{"formula": "orthorhombic beryllium mercury zinc telluride BeHg2ZnTe4", "sg": "No. 25", "xc": "SevenNet-0 (machine-learned potential)", "G_Hill [GPa]": 12.32, "VRH Young's modulus [GPa]": 33.48}
{"formula": "trigonal magnesium cobalt oxide MgCo2O3", "sg": "No. 156", "xc": "rigid-ion Morse (force field)", "G_Hill [GPa]": 32.24, "VRH Young's modulus [GPa]": 88.60, "single-crystal elastic constant C11 [GPa]": 170.4, "single-crystal elastic constant C12 [GPa]": 109.9, "single-crystal elastic constant C13 [GPa]": 97.25, "single-crystal elastic constant C33 [GPa]": 127.7}
{"formula": "orthorhombic palladium platinum germanide PdPtGe2", "sg": "No. 31", "case": "in the unit cell of PdNiGe2", "xc": "LDA (VWN)", "density of states N(E) averaged over approximately EF ± 0.2 eV [states/eV per atom]": 0.258}
{"formula": "rhombohedral tungsten titanium carbide WTiC", "sg": "No. 160", "xc": "PBE", "density [g cm⁻³]": 10.56, "avg. NN distance rNN [Å]": 2.111, "unit-cell parameter a [Å]": 3.025, "unit-cell edge length c [Å]": 14.50, "average nearest-neighbor distance at the 3-coordinate W site [Å]": 2.117}
{"formula": "rhombohedral ordered Ge0.25Si0.75", "sg": "No. 160", "xc": "PBEsol", "lowest zone-center optical phonon frequency (negative if imaginary) [cm-1]": 89.59}
{"formula": "orthorhombic Ti-W compound TiW", "sg": "No. 65", "case": "(001) biaxial strain, ε = -1%", "xc": "PBEsol", "density of states N(E) averaged over approximately EF ± 0.2 eV [states/eV per atom]": 1.374, "average Fermi velocity [10⁵ m/s]": 4.126, "E_strain [meV per atom]": 2.693, "direction-averaged in-plane stress σip (positive for tension) [GPa]": -2.978}
{"formula": "rhombohedral erbium thallium telluride ErTlTe2", "sg": "No. 166", "xc": "PW91", "magnetization M [Bohr magnetons per atom]": 0.68}
{"formula": "monoclinic ordered Sn0.5Ge1.5SiN4", "sg": "No. 6", "xc": "MACE-MPA-0+D3(BJ) (machine-learned potential)", "lowest zone-center optical phonon frequency (negative if imaginary) [cm-1]": 87.75}
{"formula": "hexagonal lanthanum oxysulfide", "sg": "No. 164", "xc": "GW (G0W0 from PBE)", "theoretical band gap [eV]": 4.58}
{"formula": "trigonal tantalum niobium carbide TaNb2C3", "sg": "No. 164", "case": "in the unit cell of TaNb2N3", "xc": "PBE", "density of states N(E) averaged over approximately EF ± 0.2 eV [states/eV per atom]": 0.327}
{"formula": "PdPt3Si4", "sg": "Pm", "xc": "PET-OMat-S (machine-learned potential)", "formation energy per atom [eV/atom]": -0.64}
{"formula": "tetragonal Pt-Rh-Al compound PtRh4Al5", "sg": "No. 83", "xc": "r2SCAN", "density of states N(E) averaged over approximately EF ± 0.2 eV [states/eV per atom]": 0.258}
{"formula": "trigonal vanadium tin selenide VSnSe4", "sg": "No. 164", "xc": "LDA (VWN)", "spin polarization around the Fermi energy [%]": 62.73, "largest local spin magnetic moment μ_spin [μ_B]": 1.169}
{"formula": "hexagonal niobium molybdenum rhenium sulfide NbMo2ReS8", "sg": "No. 187", "case": "(0001) biaxial strain, ε = -2.25%", "xc": "LDA", "magnetization M [Bohr magnetons per atom]": 0.00}
{"formula": "TaVN2", "sg": "P4/mmm", "case": "on the lattice of TaNbN2", "xc": "SCAN", "average Fermi velocity [10⁵ m/s]": 4.601}
{"formula": "KScNb2O6", "sg": "Amm2", "xc": "PBE", "density of states N(E) averaged over approximately EF ± 0.2 eV [states/eV per atom]": 0.336}
{"formula": "cubic Hf2N4Si", "sg": "No. 227", "xc": "r²SCAN0", "theoretical band gap [eV]": 1.01}
{"formula": "6H-ZnS", "sg": "P63mc", "xc": "PBE", "single-crystal elastic constant C33 [GPa]": 132.4, "single-crystal elastic constant C44 [GPa]": 28.56, "ν (Hill average)": 0.294, "polycrystalline longitudinal sound velocity [km s⁻¹]": 5.323, "S-wave velocity of the polycrystalline material [km s⁻¹]": 2.875, "Debye temperature from elastic constants [K]": 351.0, "measured": "ZnS (F-43m): Poisson's ratio = 0.28 (Cleartran), transverse speed of sound = 2.78 km/s (from the shear modulus and density); ZnS (sphalerite, F-43m): longitudinal speed of sound = 5.38 km/s; ZnS (zincblende, F-43m): Debye temperature = 315 K"}
{"formula": "monoclinic Al4Ga4N5P3", "sg": "No. 6", "case": "ε_[001] = -1.5%, uniaxial", "xc": "PBE", "longest Ga–X distance (X = first-shell neighbor) [Å]": 2.293, "strain averaged over the two transverse directions [%]": 0.454}
{"formula": "rhombohedral lanthanum indate", "sg": "No. 167", "xc": "PBE", "atomic volume [Å3/atom]": 14.7, "measured": "LaInO3 (Pnma): volume = 13.97 Å³/atom (295 K, diffraction)"}
{"formula": "hexagonal vanadium nitride", "sg": "No. 194", "case": "in the unit cell of FeN", "xc": "PBE", "avg. NN distance rNN [Å]": 2.013, "average nearest-neighbor distance at the 6-coordinate V site [Å]": 2.013}
{"formula": "orthorhombic ordered Hf0.25Zr0.25Ti0.5Si", "sg": "No. 47", "xc": "PBEsol", "formation energy per atom [eV/atom]": -0.57}
{"formula": "orthorhombic hafnium silicate", "sg": "No. 46", "xc": "r2SCAN", "remark": "doubtful: it includes the strain energy of another functional's geometry", "formation energy per atom [eV/atom]": -3.24, "measured": "HfSiO4 (I41/amd): formation enthalpy = -2050 kJ/mol, or -3.542 eV/atom (powder, 298 K, drop solution calorimetry)"}
{"formula": "orthorhombic iron nickel boride FeNiB2", "sg": "No. 38", "case": "(001) biaxial strain, ε = -0.5%", "xc": "PBEsol", "magnetization M [Bohr magnetons per atom]": 0.23}
{"formula": "orthorhombic tin strontium hafnium oxide SnSrHf2O6", "sg": "No. 38", "xc": "r2SCAN", "theoretical band gap [eV]": 3.82}
{"formula": "orthorhombic aluminum zirconium oxide Al2ZrO5", "sg": "No. 63", "xc": "r2SCAN", "atomic volume [Å3/atom]": 11.1}
{"formula": "1T-platinum disulfide", "xc": "r²SCAN+rVV10", "atomic volume [Å3/atom]": 18.7, "measured": "volume = 18.26 Å³/atom (diffraction)"}
{"formula": "CrF3", "sg": "R-3c", "case": "spins alternating (0001) planes", "xc": "rSCAN", "remark": "doubtful: it includes the strain energy of another functional's geometry", "energy referenced to the state obtained from a ferromagnetic (FM) initial guess [meV per Cr atom]": -7.24}
{"formula": "rhombohedral CrGeSeTe", "sg": "No. 160", "xc": "PBE", "theoretical band gap [eV]": 0.00}
{"formula": "orthorhombic FeHS2", "sg": "No. 63", "case": "under an applied pressure of 12 GPa", "xc": "PBE", "remark": "doubtful", "atomic volume [Å3/atom]": 12.7}
{"formula": "monoclinic GeO6Si2", "sg": "No. 5", "xc": "GLLB-SC", "electron effective mass [m_0]": 0.59}
{"formula": "Ti3WCo8", "sg": "R3m", "xc": "PBE", "density of states N(E) averaged over approximately EF ± 0.4 eV [states/eV per atom]": 1.469}